HSEsol predicts that the (110) surface of YTaO4 (I41md) (12.2 Å film) has a calculated E$_{gap}$ of 5.0 eV. When YTaO4 (P2/c) is measured, the optical gap is 5.1 eV (at an unstated temperature, from absorption and luminescence, on a powder).